Task: estimate the LAK result for the (001) surface of B20 CoSi (P213) (8.8 Å film).
Answer: work function 4.51 eV
Experiment gives CoSi (P213) a work function of 4.87 eV (polycrystal).

Task: estimate the LDA result for a sheet of InS.
Answer: electron affinity 5.03 eV

Task: estimate the LDA result for the (11-20) surface of Ba2PCl (R-3m) (11.4 Å film).
Answer: calculated smallest direct gap 0.681 eV

Q: What does GGA-PBE give for a germanium atom occupying a copper lattice site in NiCu (Pm-3m) (x_Ge = 6.25%)?
A: The density of states within about 0.4 eV of the Fermi level is 0.816 states/eV per atom.

Q: What does GGA-PBEsol give for HfZrCN (110) (P4/mmm) (4.6 Å thick layer)?
A: The work function is 2.64 eV.

Q: What does GGA-PBE give for a neutral missing yttrium atom in a sheet of Y2Te2S (calculated in a cell of 35 atoms) (remark: doubtful)?
A: The work function is 5.62 eV.

Q: What does GGA-PBEsol give for ScTe (P63/mmc)?
A: The density of states within about 0.4 eV of the Fermi level is 0.597 states/eV per atom.

Task: estimate the GGA-PBEsol result for a neutral native silicon interstitial in ordered Si0.5Ge0.5 (Cm) (Si-rich limit, 36-atom supercell) (remark: doubtful: it includes the strain energy of another functional's geometry).
Answer: formation energy 2.86 eV

Q: What does LDA give for the (11-20) surface of CdHgSSe (R3m) (6.4 Å film)?
A: The calculated band gap is 1.04 eV.

Task: estimate the GGA-PBE result for an antimony atom occupying a tin lattice site in Nb6InSn (Pm-3) (1 in every 4 substituted).
Answer: lattice constant a 5.316 Å, mean distance from the doped site to its 12 nearest neighbours 2.955 Å and change in volume per atom -0.114 %

Task: estimate the LDA result for a cadmium atom occupying an aluminum lattice site (next to 3 As and 1 P) in ordered In0.5Al0.5P0.75As0.25 (R3m) (1 in every 8 substituted) (remark: doubtful).
Answer: net spin moment of the cell 0.001 μB and largest spin moment on one atom 0.000 μB

Q: What does PET-OMAD-S+D3(BJ) (machine-learned potential) give for ordered In0.5Ga0.5As0.125P0.875 (Pm)?
A: The bulk modulus is 74 GPa.

Q: What does r²SCAN+rVV10 give for a nitrogen atom occupying a carbon lattice site (next to 2 Hf and 4 Ta) in HfTaC2 (P4/mmm) (x_N = 25%)?
A: The density of states within about 0.4 eV of the Fermi level is 0.272 states/eV per atom.

Task: estimate the GGA-PBE result for RuPdSi2 (001) (P21) (4.7 Å thick layer).
Answer: electron affinity 4.76 eV

Q: What does LDA give for a sheet of 1T-TiSe2 (1-layer-thick film)?
A: The work function is 5.58 eV.

Task: estimate the r²SCAN+rVV10 result for TaWN2 (Pmm2).
Answer: density of states within about 0.4 eV of the Fermi level 0.380 states/eV per atom

Task: estimate the r²SCAN result for ordered ZnSe0.75S0.25 (P-43m) (remark: doubtful: it includes the strain energy of another functional's geometry).
Answer: energy of mixing from ZnS and ZnSe in the F-43m structure 7.299 meV/atom

Task: estimate the WC result for AgAl (10-10) (P-3m1) (7.7 Å thick layer).
Answer: work function 4.16 eV

Q: What does LDA give for zinc blende ZnS?
A: The volume is 18.7 Å³ per atom.
In the lab, it shows a volume of 19.84 Å³/atom (diffraction).

Q: What does GGA-PBE give for B33 ZrNi (001) (10.0 Å thick layer)?
A: The density of states within about 0.2 eV of the Fermi level is 0.899 states/eV per atom.

Task: estimate the GGA-PBEsol result for the (100) surface of RbNaLi2O2 (Pmn21) (3.4 Å film).
Answer: electron affinity 1.30 eV

Q: What does GGA-PBEsol give for a neutral O interstitial in Sn2S3Te (Ima2) (24-atom cell, from the pure elements)?
A: The formation energy is -1.48 eV.

Q: What does GGA-PBEsol give for Ti2HfCN2 (P-3m1)?
A: The volume is 10.3 Å³ per atom.

Task: estimate the optB88-vdW result for a germanium atom occupying a phosphorus lattice site in hexagonal Li3P (5.56% Ge doping, +2% biaxial strain in the (0001) plane) (remark: doubtful: the moment doesn't fit the electron count, so bands are partly filled on this k-mesh).
Answer: calculated widest gap near the Fermi level 0.600 eV and calculated gap between filled and empty levels 0.000 eV

Task: estimate the HSE06@PBE result for Ga2AlAs2Sb (100) (I-4m2) (8.4 Å thick layer).
Answer: calculated smallest direct gap 1.395 eV

Q: What does LDA give for NiCo2Si6 (100) (Immm) (3.8 Å thick layer)?
A: The work function is 4.90 eV.

Task: estimate the GGA-PBE result for Ge3C (11-20) (R3m) (3.7 Å thick layer).
Answer: mean distance to the nearest neighbour 2.034 Å, distance between the film's outermost nuclei 3.061 Å and shortest distance between two atoms 1.880 Å

Task: estimate the LDA result for PtNiAl2 (100) (Pmn21) (6.2 Å thick layer).
Answer: density of states within about 0.2 eV of the Fermi level 0.396 states/eV per atom

Task: estimate the r²SCAN result for the (010) surface of Al2Se3 (Cc) (13.4 Å film).
Answer: surface energy 0.47 J/m²

Q: What does r²SCAN give for a neutral missing germanium atom (site 3 of 3) in ordered Ge0.25Si0.75 (Pm) (calculated in a cell of 24 atoms) (remark: doubtful: the cells may differ in a second way, such as a distortion that only some of them made, so their differences needn't come from the stated change)?
A: The mean outward shift of the defect site's first shell of neighbours is 0.172 Å and the largest shift of a host atom is 0.797 Å.

Task: estimate the r²SCAN result for a neutral missing titanium atom in TiMoN2 (Pmm2) (calculated in a cell of 32 atoms).
Answer: mean outward shift of the defect site's first shell of neighbours 0.105 Å and largest shift of a host atom 0.163 Å

Q: What does GGA-PBEsol give for the (110) surface of zinc-blende HfC (F-43m) (8.9 Å film) (remark: doubtful)?
A: The work function is 3.11 eV.
As measured, HfC (Fm-3m) has a work function of 3.3 eV (approximate value).